Computed values

Q: What does GGA-PBEsol give for In2PAs (P-4m2) (P = 1 GPa)?
A: The volume per atom is 26.9 Å³/atom.

Q: What does GGA-PBEsol give for KLaRu2O6 (Amm2) (+4.5% isotropic strain within the (001) plane)?
A: The longest O–X distance (X = first-shell neighbor) is 2.095 Å and the perpendicular strain ε⊥ along the (001) normal is -4.367 %.

Task: estimate the GGA-PBEsol result for SiGe (P2_1/m) (+2.4% biaxial strain in (001), no Poisson relaxation) (remark: doubtful: the gap is so narrow that the bands may be inverted).
Answer: me* 0.14 m_e

Q: What does PET-OMAD-S (machine-learned potential) give for TiW (Pm-3m) (remark: without LO-TO splitting)?
A: The highest-frequency Γ mode without LO–TO splitting is 262 1/cm.

Q: What does GGA-PBEsol give for a 2D slab of WSeO6?
A: The density of states N(E) averaged over approximately EF ± 0.2 eV is 0.246 states/eV per atom.

Task: estimate the HSE06@PBE result for Ga3AlAs4 (Pmm2) (+1% isotropic strain within the (100) plane).
Answer: calculated min. direct gap 1.392 eV
Experimentally, Ga0.75Al0.25As (alloy, F-43m) has a band gap of 1.81 eV (film, 300 K, direct, reflectivity).

Q: What does SevenNet-l3i5 (machine-learned potential) give for Ba2TiHfO6 (Fm-3m)?
A: The formation energy from the elements is -3.23 eV/atom.

Task: estimate the GGA-PBE result for In2GaPAs2 (P3m1).
Answer: bulk modulus 54 GPa

Task: estimate the DFT-LDA result for BiNbBr8 (C2/m) (+1.5% isotropic strain within the (001) plane).
Answer: volume per atom 28.5 Å³/atom

Q: What does rev-vdW-DF2 give for selenium (Se) (P3_221)?
A: The volume per atom is 27.5 Å³/atom.
Measurements on Se (P21/c) find a volume of 28.47 Å³/atom (173 K, diffraction).

Q: What does GGA-PBE give for CdHgSSe (Pmm2) (+3.6% isotropic strain within the (001) plane)?
A: The strain energy is 8.358 meV per atom and the mean biaxial stress (tension positive) is 1.352 GPa.

Task: estimate the GGA-PBE result for Pb2TiSnO6 (Amm2).
Answer: volume per atom 13.8 Å³/atom

Q: What does DFT-LDA give for Sn2GeSi (Pmm2) (remark: doubtful)?
A: The density of states N(E) averaged over approximately EF ± 0.2 eV is 0.072 states/eV per atom.

Task: estimate the SevenNet-0 (machine-learned potential) result for Sc3InN4 (C2/m) (-1% isotropic strain within the (001) plane).
Answer: strain energy 2.660 meV per atom and mean biaxial stress (tension positive) -3.648 GPa

Task: estimate the GGA-PBE result for willemite-II silicon nitride.
Answer: arithmetic mean of the Voigt and Reuss shear moduli 149.5 GPa, VRH Young's modulus 374.0 GPa and energy difference ΔE with respect to the P63/m phase 99.05 meV per atom
In experiments on Si3N4 (hexagonal), the Young's modulus is 320 GPa (ceramic). In experiments on Si3N4 (β, P63/m), the shear modulus is 123 GPa.

Q: What does PET-OMAD-S (machine-learned potential) give for GaAl3As3Sb (Cm) (applied [001]–[010] shear of +4.5%)?
A: The strain energy is 5.583 meV per atom and the shear component of the stress tensor is 1.650 GPa.

Q: What does GGA-PBE give for LaSnPb2 (P4/mmm)?
A: The elastic constant C33 is 66.69 GPa, the elastic constant C44 is 27.32 GPa, the νH is 0.309, the longitudinal wave speed cL in a polycrystal is 2.898 km s⁻¹, the aggregate shear-wave velocity VS is 1.522 km s⁻¹ and the elastic-constant Debye temperature TD is 163.3 K.

Task: estimate the r2SCAN meta-GGA result for scandium arsenide (ScAs) (F-43m).
Answer: formation energy from the elements -1.11 eV/atom
In experiments on ScAs (Fm-3m), the formation enthalpy is -268 kJ/mol (298 K).

Task: estimate the GGA-PBE result for Hf3TiO8 (I-42m) (under uniaxial strain of +2.4% in the [110] direction, other dimensions fixed).
Answer: calculated min. direct gap 3.400 eV

Q: What does GGA-PBE give for NaNO3 (R32)?
A: The lowest zone-centre optic mode frequency (negative when imaginary) is 45.25 1/cm, the ε∞ (isotropic average) is 2.200, the isotropically averaged refractive index n(λ → ∞) is 1.483 and the Δn (ne − no) is -0.218.
In experiments on NaNO3 (nitratine, R-3c), the refractive index is 1.5 (at 589 nm, mean refractive index). In experiments on NaNO3 (nitratite, R-3c), the size of the birefringence is 0.251 (at 589 nm, uniaxial negative).

Q: What does r2SCAN meta-GGA give for dinickel germanide (Ni2Ge) (P6_3/mmc) (P = 5 GPa)?
A: The volume per atom is 11.2 Å³/atom.

Task: estimate the PBE0@PBE result for SnCSi2O8 (C2) (at 2 GPa).
Answer: calculated energy gap 5.54 eV

Task: estimate the PBE0 result for BiIr2NbS8 (Pmn21) (+1% biaxial strain in the (001) plane) (remark: doubtful: the step to a band edge, which was taken from another method's bands, may not hold here).
Answer: calculated energy gap 1.38 eV

Task: estimate the MACE-MPA-0 (machine-learned potential) result for Hf3Zr5N8 (P-6m2) (P-6m2 chemical order, 12% hetero-pairs).
Answer: total energy with respect to the P3m1-ordered phase 2.345 meV per atom

Task: estimate the GGA-PBEsol result for vacancy-ordered double perovskite potassium hexabromostannate (Fm-3m).
Answer: volume per atom 32.3 Å³/atom

Q: What does r2SCAN meta-GGA give for Rb2PtC2 (P-3m1) (in the unit cell of K2PtC2) (remark: doubtful)?
A: The harmonic mean of the directional hole effective masses is 0.366 m_e.

Task: estimate the GGA-PBE result for Ti3VSi2Ge2 (Pmmm) (+0.8% isotropic strain within the (001) plane).
Answer: strain energy 0.784 meV per atom and mean biaxial stress (tension positive) 1.132 GPa

Task: estimate the PW91 result for KMgAs (P4/nmm).
Answer: formation energy from the elements -0.77 eV/atom

Task: estimate the GGA-PBE result for SnSi4Ge5 (R3m) (-2% isotropic strain within the (11-20) plane).
Answer: lattice parameter along the a axis 3.993 Å, c-axis length 48.75 Å, D_calc 4.330 g/cm³, mean nearest-neighbour distance 2.418 Å, min. Sn–1NN distance 2.553 Å and longest Sn–X distance (X = first-shell neighbor) 2.577 Å

Q: What does GGA-PBEsol give for Zr4AlIn (P-6m2)?
A: The density of states N(E) averaged over approximately EF ± 0.2 eV is 1.003 states/eV per atom.

Task: estimate the DFT-LDA result for TiCo (R-3m).
Answer: density of states N(E) averaged over approximately EF ± 0.2 eV 1.005 states/eV per atom and mean magnitude of the group velocity on the Fermi surface 3.825 10⁵ m/s

Q: What does PET-OMat-S (machine-learned potential) give for TaRhCo2 (P4/mmm) (-0.75% isotropic strain within the (100) plane) (remark: without LO-TO splitting)?
A: The highest-frequency Γ mode without LO–TO splitting is 250 1/cm.